Simulation summary

With r2SCAN+SOC, we obtain for the (010) surface of Ta5Mo3 in C2/m (6.4 Å film) a theoretical electronic band gap of 0.0 eV.

Calculations on rhombohedral MgSnSi2O6 in R3 with DFT (LDA) yield a theoretical electronic band gap of 2.9 eV.

With HSEsol, we obtain for monoclinic NbW2S3TeSe2 in Cm a N(E) within ~0.4 eV of E_F of 0.234 states/eV per atom.

Calculations on hexagonal SrLaIn in P63/mmc with DFT (r2SCAN) yield a lattice parameter along the a axis of 5.700 Å, a c of 7.398 Å, a theoretical density of 5.447 g cm⁻³, an avg. NN distance r_NN of 3.427 Å and a smallest interatomic separation of 3.291 Å.

With PET-OMat-S (machine-learned potential), we obtain for arsenic on the germanium site (AsGe) in tetragonal SrRu2Ge2 in I4/mmm (1 in 10) a substitutional energy of -0.6 eV.

With DFT (PBEsol), we obtain for tetragonal Sr2ScO3Cl in P4/nmm a lowest zone-center optical phonon frequency (negative if imaginary) of 50.24 1/cm, a one-third of the trace of the high-frequency dielectric tensor of 3.923, a polarization-averaged long-wavelength refractive index of 1.981 and a birefringence (n_e − n_o) of -0.011.

With DFT (LDA), we obtain for rhombohedral GeBi2Se4 in R3m (remark: doubtful: the gap is so narrow that the bands may be inverted) a hole effective mass m_h* harmonically averaged over directions of 0.227 m0.

Calculations on the (110) surface of TaNb4Mo5 in P4/mmm (6.8 Å film) with hybrid DFT (HSE06) yield a work function of 4.7 eV.

With SevenNet-0 (machine-learned potential), we obtain for a neutral Mn vacancy in MnAgAl2 in P4/mmm (32-atom cell, from the pure elements) an E_form of 0.9 eV.

With DFT (PBEsol), we obtain for a neutral Zr vacancy (next to 6 Al, 7 Ni and 1 Pd) in Zr2PdNi3Al2 in P3m1 (32-atom cell) a N(E) within ~0.4 eV of E_F of 0.630 states/eV per atom.

With r2SCAN+D3(BJ)-ATM, we obtain for a neutral magnesium antisite on the scandium site (MgSc) in cubic MgSc2In in Fm-3m (32-atom cell, from the pure elements) an E_form of 0.5 eV.

With hybrid DFT (HSE06), we obtain for the (100) surface of Mg2Zn3S5 in I-4m2 (7.7 Å film) a CBM depth below vacuum of 3.1 eV.

Calculations on a tetragonal TiNbGe(100) slab in I4/mmm (11.2 Å film) with DFT (LDA) yield a work function of 4.3 eV.

Calculations on triclinic SnO2 (tin dioxide) in P1 with HSE06@PBE yield a theoretical widest gap in the density of states around E_F of 3.972 eV and a theoretical energy gap between occupied and unoccupied states of 3.972 eV. As measured, SnO2 (P42/mnm) has an optical gap of 3.63 eV (powder, diffuse reflectance).

Calculations on a Heusler TaCo2Al(110) slab (8.3 Å film) with HISS (remark: doubtful) yield a work function of 4.8 eV.

With SevenNet-0 (machine-learned potential), we obtain for hafnium on the calcium site (HfCa) in cubic Ca3InO in Pm-3m (1 in 21) a substitutional energy of 1.1 eV.